LiMg2 in P63/mmc, no. 194, (0001)-oriented surface, 15.1 Å film | PBE+D3(BJ) | surface energy per unit area: 0.93 J/m^2
SnGe2SeTe2 in P3m1, (11-20) surface, 6.2 Å film | HSE06 | electron affinity: 4.14 eV
layered LiTiO2 in R-3m, no. 166, neutral V_{O}, 28-atom cell | PBEsol | mean outward displacement of first-shell atoms from the defect site: 0.046 Å | maximum host-atom displacement: 0.106 Å
GaB5P3As3 in P3m1, no. 156, Ge_{B} (site 3 of 5), 1 in 15 | PBEsol | density of states within about 0.4 eV of the Fermi energy: 0.159 states/eV per atom
ordered Ge0.75Si0.25 in P3m1, no. 156, Al_{Si} (site 2 of 2), 1 in 8 | LDA (remark: doubtful: it includes the strain energy of another functional's geometry) | substitution energy: 0.15 eV
NiS in P42/mmc, no. 131, neutral V_{S}, 32-atom cell, S-rich | PET-MAD-S 1.6 (machine-learned potential) | defect formation energy: 3.65 eV
wurtzite MgTe in P63mc, no. 186, neutral V_{Te}, 36-atom cell, Te-rich | PBE | defect formation energy: 3.61 eV
cubic perovskite BaRuO3 in Pm-3m, no. 221 | PBE (remark: doubtful) | magnetic moment: 0.36 μB/atom; vs measured: saturation moment per atom 0.16 μB (3C cubic perovskite)
alpha′-Ag3In in Pm-3m, no. 221, Pb_{In}, 1 in 8 | PBEsol | lattice parameter a: 4.155 Å | mean distance between the dopant and its 12 nearest neighbours: 2.985 Å | change in cell volume per atom: 1.251 %
NiAl2 in P-3m1, no. 164 | r2SCAN | density of states within about 0.4 eV of the Fermi energy: 0.412 states/eV per atom
Bi2SSe2 in R-3m, no. 166, two-dimensional structure, 3 layers | HSE06 | theoretical E_g: 0.81 eV
Li2PdO2 in Immm, no. 71, (010)-oriented surface, 7.6 Å film | HSE06@PBE | theoretical minimum direct energy gap: 3.182 eV
AuTlSe2 in I-4m2, no. 119, (100)-oriented surface, 5.5 Å film | r2SCAN | average nearest-neighbor distance: 2.614 Å | distance between the top and bottom atomic planes of the slab: 5.342 Å | minimum distance between any two atoms: 2.317 Å
KLaF4 in Pmn21, Na substituting for K, 1 in 4 | PBEsol | substitution energy: 0.24 eV
Li2MgPb in Fm-3m, no. 225, neutral V_{Pb}, 32-atom cell, from the pure elements | r2SCAN (remark: doubtful) | defect formation energy: 2.04 eV
MgCdSTe in R3m, (11-20) surface, 4.3 Å film | r2SCAN | electron affinity: 3.23 eV
HfTaAlC in P-3m1, no. 164, neutral V_{C} (next to 6 Ta), 32-atom cell | r2SCAN | mean outward displacement of first-shell atoms from the defect site: -0.007 Å | maximum host-atom displacement: 0.027 Å
η2-AlCu, (100)-oriented surface, 13.9 Å film | PBE | average nearest-neighbor distance: 2.474 Å | distance between the top and bottom atomic planes of the slab: 12.37 Å | minimum distance between any two atoms: 2.423 Å
CsRbO6Cl2 in R3m, no. 160 | MACE-MPA-0 (machine-learned potential) | atomic volume: 21.0 Å3/atom
NbSiC2 in R3m, no. 160, neutral V_{C} (next to 3 Nb and 1 Si), 28-atom cell | PBEsol | density of states within about 0.4 eV of the Fermi energy: 0.389 states/eV per atom
ZrGeO4 in I41/a, no. 88, (001)-oriented surface, 5.3 Å film | PBE | ionisation energy: 7.37 eV
HfTaNbC3 in P3m1, no. 156, (11-20)-oriented surface, 8.0 Å film | PBEsol | density of states within about 0.2 eV of the Fermi energy: 0.359 states/eV per atom
CuPt-ordered GaP0.5As0.5 in R3m, no. 160, (11-20)-oriented surface, 3.9 Å film | PBE | theoretical E_g: 1.82 eV; vs measured: bulk GaP0.5As0.5 (alloy, F-43m): band gap 2.05 eV
zinc blende CdS in F-43m, no. 216, (110)-oriented surface, 4.2 Å film | LDA (remark: doubtful: it includes the strain energy of another functional's geometry) | surface energy per unit area: 0.43 J/m^2
FeCoPt2 in Pmmm, no. 47, (110)-oriented surface, 4.3 Å film | PBEsol | surface energy per unit area: 2.03 J/m^2
beta-Si3N4, Al_{Si}, 1 in 12 | PBEsol (remark: doubtful) | cell spin magnetic moment: 0.416 Bohr magnetons | max. atomic spin moment m_s: 0.049 Bohr magnetons
Mo, (111)-oriented surface, 4.5 Å film | PBE | surface energy per unit area: 2.97 J/m^2; vs measured: Mo (Im-3m): mean surface energy 1.96 J/m² (solid at melting point)
Mg2Cd2S3Se in Cmmm, no. 65, Sb_{Se}, under -1% of biaxial strain in the (010) plane ({001} on the underlying tetragonal axes), 1 in 4 | WC (remark: doubtful: the moment doesn't fit the electron count, so bands are partly filled on this k-mesh) | cell spin magnetic moment: 0.521 Bohr magnetons | max. atomic spin moment m_s: 0.137 Bohr magnetons
Sn2Pb6Se5Te2S in Pm | PET-OMat-S (machine-learned potential) | polycrystalline shear modulus in the Voigt-Reuss-Hill approximation: 15.38 GPa | Young's modulus (Voigt–Reuss–Hill average): 39.79 GPa | maximum zone-centre vibrational frequency of the computational cell: 180.9 cm⁻¹ | E_mix (ref. Sn2Pb6Se5Te3 and Sn2Pb6Se5S3, both Pm): 9.061 meV atom⁻¹
CuPt-ordered Ga0.5Al0.5As in R3m, no. 160, (11-20)-oriented surface, 8.1 Å film | PBE+D3 | electron affinity: 4.07 eV
MoNi, (110) film, about 11 Å thick ({100} on the underlying cubic axes) | PBE | work function: 4.03 eV
Ge4ZrNbTi2O16 in I222, no. 23 | MACE-MPA-0 (machine-learned potential) | polycrystalline shear modulus in the Voigt-Reuss-Hill approximation: 55.20 GPa | Young's modulus (Voigt–Reuss–Hill average): 148.5 GPa | maximum zone-centre vibrational frequency of the computational cell: 774.9 cm⁻¹ | E_mix (ref. Ge2ZrTiO8 and Ge2NbTiO8, both C222): -18.60 meV atom⁻¹ | ν_H: 0.345 | longitudinal sound speed in the polycrystalline material: 7.054 km s⁻¹